Calculated properties

## Ga4Al4P5As3 (Pmm2)
DFT-HSE06 results
calculated band gap Eg: 2.10 eV

## Ga2Se2Te (I41md), -0.75% biaxial strain in the (001) plane
r2SCAN+D3(BJ) results
calculated band gap Eg: 2.13 eV

## Lu4CGa2 (I4/mmm)
SevenNet-0 (machine-learned potential) results
remark: without LO-TO splitting
maximum zone-center phonon frequency (no LO-TO splitting): 429 1/cm

## Ba₃Gd₂Se₆ (I4/mmm, tetragonal)
MACE-MPA-0 (machine-learned potential) results
mean atomic volume: 35.5 Å3/atom

## GdPt₃Ge (P4mm, tetragonal)
DFT-PBEsol results
C13: 92.09 GPa
C33: 202.5 GPa
C44: 39.99 GPa
largest atomic spin magnetic moment: 6.940 μ_B
isotropic Poisson ratio (VRH): 0.319
polycrystalline longitudinal sound velocity: 3.758 km s⁻¹

## Rb2CdPbTe4 (P4/nbm)
DFT-r2SCAN results
heat of formation: -0.73 eV/atom

## W₂CoNiSi₂ (R3̄m, rhombohedral)
HSE03 results
density of states within about 0.2 eV of the Fermi energy: 0.613 states/eV per atom

## NiFe (Pm3̄m, cubic)
WC results
remark: doubtful: it includes the strain energy of another functional's geometry
energy relative to the P42/mmc phase: 145.5 meV atom⁻¹

## Ba₂GaNbO₆ (Fm3̄m, cubic)
SCAN results
mean atomic volume: 13.2 Å3/atom

## Mg₂CdHgSe₄ (I4̄2m, tetragonal)
DFT-r2SCAN results
directional harmonic mean hole mass ⟨1/mh*⟩⁻¹: 0.350 m₀
Hill shear modulus: 15.98 GPa
VRH Young's modulus: 43.36 GPa
C11: 63.73 GPa
C12: 44.89 GPa

## Mg2HgZnTe4 (Pm)
DFT-r2SCAN results
calculated minimum vertical band gap: 1.032 eV

## W5Ge3 (I4/mcm), -2% biaxial strain in the (001) plane
MACE-MPA-0 (machine-learned potential) results
mean atomic volume: 14.7 Å3/atom

## Y₂Ga₄ScAlN₈ (Amm2, orthorhombic), -2% uniaxial strain along [001]
HLE16 results
calculated band gap Eg: 2.41 eV

## GaPd₆Te (P4/mmm, tetragonal)
r2SCAN+SOC results
heat of formation: -0.33 eV/atom

## Hg₆S₂SeTe₃ (P3m1, trigonal)
PET-OMat-S (machine-learned potential) results
mean atomic volume: 32.5 Å3/atom

## Cd2LaRh (Cmcm), +3% uniaxial strain along [010]
DFT-r2SCAN results
longest Rh bond length in the first coordination shell: 3.279 angstrom
average strain perpendicular to the loading direction: -0.701 %

## Mn₃AuN (P4̄m2, tetragonal), +3% biaxial strain in the (110) plane
DFT-r2SCAN results
remark: doubtful: two programs disagree under PBEsol
E(ε) − E(0): 16.70 meV atom⁻¹

## LaFCl₂ (P6₃/mmc, hexagonal), +1.6% biaxial strain in the (0001) plane
rev-vdW-DF2 results
mean atomic volume: 24.5 Å3/atom

## MnRh₂In (P4/mmm, tetragonal), -1% biaxial strain in the (001) plane
DFT-HSE06 results
net spin moment: 1.22 μB/atom

## BaF₂ (barium fluoride) (P4/nmm, tetragonal)
DFT-PBEsol results
mean atomic volume: 17.7 Å3/atom
experiment: BaF2 (Fm-3m): volume = 19.86 Å³/atom (diffraction)

## zinc-blende AlAs (F-43m), -3% biaxial strain in the (001) plane, other dimensions held
GW (G0W0 from PBE) results
calculated minimum vertical band gap: 3.170 eV
experiment: unstrained AlAs (zinc blende, F-43m): smallest direct gap = 2.9 eV (photoresponse of surface barrier contact)

## Pb₃Fe₂O₄Cl₂ (I4/mmm, tetragonal)
DFT-PBEsol results
mean atomic volume: 16.2 Å3/atom

## Nb2V2B3 (C2/m)
DFT-HSE06 results
mean atomic volume: 12.1 Å3/atom

## CdHfN₂ (P3m1, trigonal)
DFT-r2SCAN results
mean atomic volume: 13.6 Å3/atom

## HfWO₄ (P4/nmm, tetragonal), +2% biaxial strain in the (001) plane, other dimensions held
DFT-r2SCAN results
mean nearest-neighbour (NN) spacing: 2.177 angstrom
shortest O–neighbor distance in the first coordination shell: 2.163 angstrom
longest O bond length in the first coordination shell: 2.559 angstrom

## CoIr₃ (I4/mmm, tetragonal), on the lattice of CoPt3
DFT-PBEsol results
density of states within about 0.2 eV of the Fermi energy: 1.252 states/eV per atom
average Fermi velocity: 4.017 10⁵ m/s
spin polarization ratio near the Fermi energy: -3.91 %
largest atomic spin magnetic moment: 1.464 μ_B
mL (most magnetic element): 0.024 μ_B

## SrSn₃Ti₄O₁₂ (Amm2, orthorhombic), -0.5% uniaxial strain along [010]
DFT-HSE06 results
calculated minimum vertical band gap: 2.388 eV

## PbMg₂Cl₆ (P3̄1m, trigonal), +3.38% shear strain between [1-100] and [11-20]
DFT (LDA) results
onset of the high-absorption region (α ≥ 10/μm): 4.154 eV
R at 589 nm: 12.93 %
refractive index n (λ = 589 nm): 2.123
extinction coefficient κ (λ = 589 nm): 0.000
refractive index n (λ = 193 nm): 1.352
extinction coefficient κ (λ = 193 nm): 0.911

## Hf₃CrAl₂C₂ (P3m1, trigonal), on the lattice of Ti3CrAl2C2
rSCAN results
density of states within about 0.2 eV of the Fermi energy: 0.366 states/eV per atom

## Cs₂TiF₂I₄ (C2/m, monoclinic)
DFT-r2SCAN results
mean atomic volume: 39.7 Å3/atom

## MgCu₇S₅Se₃ (P3m1, trigonal)
DFT-r2SCAN results
mean atomic volume: 18.9 Å3/atom

## CaScPb₆ (P4/mmm, tetragonal)
WC results
calculated band gap Eg: 0.00 eV